Compound  Space group  expt.  Functional  Remark  Result
zirconium tin selenide ZrSnSe4  I-4, tetragonal  -  r2SCAN+rVV10  doubtful  hole conductivity effective mass (directional harmonic mean) 0.684 m0
w-BN  P63mc  BN (hexagonal (layered), P63/mmc): smallest direct gap = 6.42 eV (film, 300 K, photocurrent excitation spectroscopy)  RPBE  -  computed direct gap Eg,dir 8.327 eV